First-principles data

Compound; Symmetry; System; Functional; Remark; Result; experiment
Hf₅IrSb₂(110) slab; I4/mcm; -; DFT (r2SCAN); -; surface energy σ 1.33 J/m²; -
RbAlO₂ (rubidium aluminate); Fd3̄m; (111) surface; band alignment in G0W0 (on r2SCAN's bands); "from the mean of two faces 0.8 eV apart; the crystal distorts in a learned potential"; "IP (G0W0) 6.65 eV; electron affinity χ at the G_0W_0 level 0.03 eV"; -
CrFeO₆Te; P4̄2₁m; -; r2SCAN+U; -; net spin moment 0.00 μ_B/atom; -
AgGaSe₄Sn; I4̄; -; the study of doping limits (r2SCAN+rVV10, against HSE06's band edges); -; "n-type doping limit below the CBM 0.592 eV; E_pin(p-type) − E_VBM 0.48 eV"; -
Sc4Hf12N15F; Im-3m; no spin; DFT (r2SCAN); -; "ρ_calc 11.37 g cm⁻³; cohesion energy 7.13 eV per atom; DOS at EF 0.265 per eV per atom"; -
CaO₄Rh₂; Pnma; -; DFT (r2SCAN); -; "ρ_calc 6.79 g cm⁻³; energy above the convex hull of competing phases -45 meV per atom; cohesion energy 5.14 eV per atom"; -
InGa3As4; P-43m; -; a search for surface states (r2SCAN+rVV10); -; "calculated extension of empty surface states into the gap from the conduction band edge 0.00 eV; calculated extent of occupied surface states into the band gap 0.00 eV; calculated total in-gap energy width of surface states 0.00 eV"; -
Ba2ZnSi2O7; C2/c; (021) surface; DFT (r2SCAN); -; surface energy σ 0.89 J/m²; -
Ba₅InIr₄O₁₈; P1; -; DFT (r2SCAN); -; ΔEf -1.75 eV per atom; -
Cu2ZnSnTe2Se2; Fmm2; -; hybrid DFT (HSE06); -; "calculated minimum direct band gap 0.37 eV; calculated band gap with SOC 0.17 eV"; -
BiO₄Sc; P2/c; neutral Bi vacancy; DFT (r2SCAN); -; change in total supercell magnetisation on introducing a vacancy 1 Bohr magnetons; -
ScTi4N5; Immm; -; DFT (r2SCAN); -; "elongation of the Wulff shape 1; equilibrium morphology flatness 1.01; ⟨γ⟩_Wulff 1.456 J/m²; 5 nm particle formation energy -1.846 eV per atom; sphericity (Wulff construction) 0.81"; -
InTi₂W(001) slab; P4/mmm; -; RPBE; -; "RPBE adsorption energy of H -0.71 eV; RPBE adsorption energy of Cl -2.07 eV; DFT-RPBE ΔΔE_ads(H − Cl) 1.35 eV"; -
Ca2Sn3O8; C2/m; -; DFT (r2SCAN); no self-trapped carrier was found; electron self-trapping energy 0.00 eV; -
ISeTi(102) slab; P2₁/m; -; r2SCAN+rVV10; -; E_vac − EF 4.78 eV; -
CaAl2Si2-type BaMg2As2; P-3m1; -; DFT (r2SCAN); -; net spin moment 0.00 μ_B/atom; -
rucklidgeite (Bi₂PbTe₄); -; -; r2SCAN+rVV10; -; mean atomic volume 34.8 Å^3/atom; -
Ag2PdF4; I4/mmm; -; hybrid DFT (HSE06); -; calculated energy gap 3.30 eV; -
GaNi₂Ti₂; P4₂/mnm; -; DFT (r2SCAN); -; "modulus of rigidity (G) 60 GPa; Young's modulus (Y) 161 GPa"; -
YNiGa3; Pnma; (101) surface, slab: large; DFT (r2SCAN); -; adsorption energy E_ads of O at the r2SCAN level -2.13 eV; -
Fe₃MnTi₂(101̄3) slab; P6₃/mmc; -; DFT (r2SCAN); -; surface energy σ 2.39 J/m²; -
In₂₄O₅₆PaV₇; Fmm2; -; DFT (r2SCAN); -; "ρ_calc 6.56 g cm⁻³; energy above the convex hull of competing phases 98 meV per atom; cohesion energy 4.94 eV per atom"; -
CoPb₁₅Te₂₄; P1; -; hybrid DFT (HSE06); -; calculated energy gap 1.02 eV; -
CuGa₅Se₈; P4̄2m; -; r2SCANh; -; ΔEf -0.70 eV per atom; -
Au₅Hg₈; I4̄3m; -; DFT (r2SCAN); -; mean atomic volume 20.6 Å^3/atom; -
Sc6O; P-31m; -; r2SCAN+rVV10; -; ΔEf -0.92 eV per atom; -
FO₁₂Pb₅Sb₃; P6₃/m; -; hybrid DFT (HSE06); -; calculated energy gap 3.74 eV; -
YAl; Pm-3m; -; DFT (r2SCAN); -; net spin moment 0.00 μ_B/atom; -
CaTiN2; P4/nmm; -; DFT (r2SCAN); -; "ρ_calc 3.58 g cm⁻³; energy above the convex hull of competing phases -91 meV per atom; cohesion energy 5.72 eV per atom"; -
Sc3IrO6; R-3; interstitial Na; r2SCAN, against HSE06's band edges; -; "depth of the donor charge transition level from the CBM 2.07 eV; EA − EV 1.80 eV; deepest defect level measured from the nearest band edge 1.81 eV"; -
AsNi₂Te₂; P6₃/mmc; -; r2SCAN+rVV10; -; mean atomic volume 19.9 Å^3/atom; -
cubic BaSnO3; Pm-3m; -; r2SCAN+rVV10; -; calculated minimum direct band gap 2.15 eV; smallest direct gap 3.1 eV (cubic perovskite, single crystal, optical transmission)